TaOIBr in C2/m | r2SCAN+rVV10 | volume: 25 Å³/atom
Pd2Ta in Immm, orthorhombic | DFT-r2SCAN | volume: 16 Å³/atom [observed: volume 15.36 Å³/atom (diffraction)]
BrF3RbSb in P-1, triclinic | DFT-r2SCAN | volume: 23 Å³/atom [observed: volume 22.29 Å³/atom (diffraction)]
AlLaO5Sr2 in Fmmm, orthorhombic | DFT-r2SCAN | volume: 14 Å³/atom
MoO3·H2O in P21 | DFT-r2SCAN | volume: 10 Å³/atom
Rh3Te4 in C2/m | r2SCAN+rVV10 | volume: 22 Å³/atom
HgNbS2 in Pmc2_1, orthorhombic | r2SCAN+rVV10 | volume: 21 Å³/atom
titanium(IV) oxyhydroxide in Ima2, orthorhombic | r2SCAN+D4 | volume: 9 Å³/atom